How well do first-principles methods describe Y4Mo4O11 (Pbam)?

### Volume
| source | value | notes |
|---|---|---|
| r2SCAN+U | 13.16 Å³/atom | calculated |
| r2SCAN+rVV10 | 12.48 Å³/atom | calculated |
| DFT-r2SCAN | 12.58 Å³/atom | calculated |
| lab | 12.54 Å³/atom | 293 K, diffraction |